- Mg6Zn3HgS2Te8 (space group Cm), +1% biaxial strain in the (100) plane: PET-MAD-S 1.6+D3(BJ) (machine-learned potential) volume per atom 30 Å^3/atom
- LaYRh2In4 (space group C2/m, No. 12): optB88-vdW density of states within about 0.4 eV of the Fermi energy 0.517 states/eV per atom
- CsFe2Bi2 (space group I4/mmm, No. 139): r2SCAN meta-GGA net magnetic moment μ 1.1 μB/atom
- AlGa3Te3Se (space group Cm, No. 8), biaxially strained by -1% in the (001) plane: optB88-vdW computed lowest direct bandgap 1.093 eV
- C18H16Cl2N4O2Se2 (space group P-1, No. 2): r2SCAN+D3(BJ) CBM effective mass 2.13 m0
- trigonal barium disilicide (space group P-3m1, No. 164), -1% axial strain in the [1-100] direction: WC volume per atom 25 Å^3/atom; vs expt.: unstrained BaSi2 (P-3m1): volume = 25.20 Å³/atom (diffraction)
- Ti4CoCu3 (space group I4mm, No. 107), biaxially strained by +1.6% in the (001) plane: EAM (force field) strain energy per atom 1.559 meV atom⁻¹, mean in-plane normal stress in the tension-positive convention 1.045 GPa
- RuPd5 (space group C2/m), +1.6% uniaxial strain along [100]: DFT (PBEsol) computed energy band gap 0.0 eV
- LaSn2TaO6 (space group R-3): PBE0@PBE computed energy band gap 4.5 eV
- magnesium iron hexahydride (space group Fm-3m, No. 225), applied [110]–[001] shear of +2.25%: r2SCAN meta-GGA lowest optical-branch frequency at the BZ center (negative for an imaginary mode) 166.5 1/cm
- Fe2Se3O12 (space group P2_1/c, No. 14): r2SCAN+rVV10 (remark: not the ground state) ΔHf -1.0 eV/atom
- SiPd2 (space group I4/mmm, No. 139), applied [100]–[001] shear of +2.25%: WC (remark: doubtful) average Fermi velocity 7.943 10⁵ m/s